{"compound": "orthorhombic Sn₄GeSi₃", "space_group": "Amm2", "system": "Pb_Ge center, 1 of 4 replaced", "method": "HSE06", "calculated widest gap near the Fermi level [eV]": 0.428, "calculated gap between filled and empty levels [eV]": 0.428}
{"compound": "orthorhombic InCuHfSe₃", "space_group": "Cmcm", "system": "neutral Cu_Hf center, supercell of 36 atoms", "method": "PBEsol", "remark": "doubtful: the moment doesn't fit the electron count, so bands are partly filled on this k-mesh", "calculated widest gap near the Fermi level [eV]": 0.295, "calculated gap between filled and empty levels [eV]": 0.000}
{"compound": "tetragonal GeS₂", "space_group": "I4̄2d", "system": "Zn_Ge center, 1 of 10 replaced", "experiment": "undoped GeS2 (amorphous): optical gap 3.15 eV", "method": "PBEsol", "remark": "doubtful: the moment doesn't fit the electron count, so bands are partly filled on this k-mesh", "calculated widest gap near the Fermi level [eV]": 1.951, "calculated gap between filled and empty levels [eV]": 0.000}
{"compound": "rhombohedral NaBa₃RuO₆", "space_group": "R3̄c", "system": "Co_Ru center, 1 of 4 replaced", "method": "AK13", "remark": "not the ground state; doubtful: the moment doesn't fit the electron count, so bands are partly filled on this k-mesh", "calculated widest gap near the Fermi level [eV]": 1.056, "calculated gap between filled and empty levels [eV]": 0.000}
{"compound": "KCa2O6I", "space_group": "R3", "system": "Sr substituting for K, 1 in 4", "method": "HSE06", "calculated widest gap near the Fermi level [eV]": 3.823, "calculated gap between filled and empty levels [eV]": 0.000}
{"compound": "Ba2Ag2SeTeF2", "space_group": "P4mm", "system": "Bi substituting for Se, 1 in 4", "method": "r2SCAN0", "calculated widest gap near the Fermi level [eV]": 1.810, "calculated gap between filled and empty levels [eV]": 0.000, "largest spin moment on one atom [μB]": 0.273}
{"compound": "Cs2PoI6", "space_group": "Fm-3m", "system": "Ta substituting for Po, 1 in 4", "method": "DD-r2SCANH", "remark": "doubtful: the k-points may have missed a band edge, or a crossing of bands", "calculated widest gap near the Fermi level [eV]": 2.189, "calculated gap between filled and empty levels [eV]": 2.189}
{"compound": "tetragonal RbMgBi", "space_group": "P4/nmm", "method": "HSE06", "calculated widest gap near the Fermi level [eV]": 0.888, "calculated gap between filled and empty levels [eV]": 0.888}
{"compound": "tetragonal SnSiGe₂", "space_group": "P4̄m2", "system": "Pb_Si center (site 1 of 2), 1 of 8 replaced", "method": "r2SCANh", "calculated widest gap near the Fermi level [eV]": 0.436, "calculated gap between filled and empty levels [eV]": 0.436}
{"compound": "orthorhombic Ba₃CaSe₄", "space_group": "Cmmm", "method": "WC", "calculated widest gap near the Fermi level [eV]": 2.099, "calculated gap between filled and empty levels [eV]": 2.099}
{"compound": "trigonal Cd₄HgZnSe₆", "space_group": "P3m1", "system": "neutral Cd_Hg center, supercell of 48 atoms", "method": "HSE06", "calculated widest gap near the Fermi level [eV]": 1.190, "calculated gap between filled and empty levels [eV]": 1.190}
{"compound": "monoclinic Ti₃SiO₈", "space_group": "Cm", "method": "HSE06", "calculated widest gap near the Fermi level [eV]": 4.335, "calculated gap between filled and empty levels [eV]": 4.335}
{"compound": "stishovite (SiO2)", "space_group": "P42/mnm", "system": "H substituting for O, 25% H", "experiment": "undoped SiO2 (P42/mnm): optical gap 8.75 eV (single crystal, 290 K, optical absorption threshold)", "method": "HSE06", "calculated widest gap near the Fermi level [eV]": 3.357, "calculated gap between filled and empty levels [eV]": 0.000}
{"compound": "tetragonal ZnAs₂", "space_group": "I4₁22", "system": "neutral V_Zn center, supercell of 24 atoms", "experiment": "undoped ZnAs2 (monoclinic, P21/c): band gap 1.05 eV (exciton optical spectroscopy)", "method": "PBEsol", "calculated widest gap near the Fermi level [eV]": 0.493, "calculated gap between filled and empty levels [eV]": 0.000}
{"compound": "rhombohedral Ga₆AlPAs₆", "space_group": "R3m", "system": "neutral V_Ga center (site 3 of 6), supercell of 42 atoms", "method": "HSE06", "calculated widest gap near the Fermi level [eV]": 0.642, "calculated gap between filled and empty levels [eV]": 0.000}
{"compound": "hexagonal Bi₂Ge₃O₉", "space_group": "P6₃/m", "system": "Mg_Bi center, 1 of 4 replaced", "method": "r2SCAN+rVV10", "remark": "doubtful: the moment doesn't fit the electron count, so bands are partly filled on this k-mesh", "calculated widest gap near the Fermi level [eV]": 3.772, "calculated gap between filled and empty levels [eV]": 0.000}
{"compound": "trigonal K₂IrF₆", "space_group": "P3̄m1", "system": "neutral Hᵢ center, supercell of 27 atoms", "method": "r2SCAN+D3(BJ)", "calculated widest gap near the Fermi level [eV]": 2.418, "calculated gap between filled and empty levels [eV]": 0.000}
{"compound": "trigonal Hf₅S₃Se₇", "space_group": "P3m1", "method": "HSE06+D3(BJ)", "calculated widest gap near the Fermi level [eV]": 1.053, "calculated gap between filled and empty levels [eV]": 1.053}
{"compound": "monoclinic W₄MoS₇Se₃", "space_group": "Cm", "method": "HSE06", "calculated widest gap near the Fermi level [eV]": 1.600, "calculated gap between filled and empty levels [eV]": 1.600}
{"compound": "cubic Tl₂Pt₂O₇", "space_group": "Fd3̄m", "system": "Pb_Tl center, 1 of 8 replaced", "method": "PBEsol", "calculated widest gap near the Fermi level [eV]": 0.551, "calculated gap between filled and empty levels [eV]": 0.000}
{"compound": "fergusonite YTaO₄", "space_group": "C2/c", "system": "Ir_Ta center, 1 of 4 replaced", "experiment": "undoped YTaO4 (C2/c): optical gap 5.0 eV (single crystal, absorption edge from Tauc plots of polarized transmittance)", "method": "LDA", "remark": "doubtful", "calculated widest gap near the Fermi level [eV]": 1.550}
{"compound": "orthorhombic B₅N₃P₂", "space_group": "Imm2", "system": "neutral V_B center (next to 3 N), supercell of 70 atoms", "method": "HSE06", "remark": "doubtful: the moment doesn't fit the electron count, so bands are partly filled on this k-mesh", "calculated widest gap near the Fermi level [eV]": 0.497, "calculated gap between filled and empty levels [eV]": 0.000, "net spin moment of the cell [μB]": 1.5, "largest spin moment on one atom [μB]": 0.249}
{"compound": "Ca2H3Br", "space_group": "P-3m1", "system": "neutral Br vacancy, 54-atom cell", "method": "HSE06", "calculated widest gap near the Fermi level [eV]": 1.135, "calculated gap between filled and empty levels [eV]": 1.135, "net spin moment of the cell [μB]": 1, "largest spin moment on one atom [μB]": 0.015}
{"compound": "Ba3As2O8", "space_group": "R-3m", "system": "S substituting for O (2-fold site), 1 in 16", "method": "PBE0-1/3", "calculated widest gap near the Fermi level [eV]": 6.652, "calculated gap between filled and empty levels [eV]": 6.652}